How well do first-principles methods describe C12H12N4S2 (P21/c)?

### Volume
| source | value | notes |
|---|---|---|
| r2SCAN+rVV10 | 10.18 Å³/atom | calculated |
| expt. | 11.16 Å³/atom | 300 K, diffraction |
| expt. | 11.11 Å³/atom | 293 K, diffraction |
| expt. | 10.68 Å³/atom | 100 K, diffraction |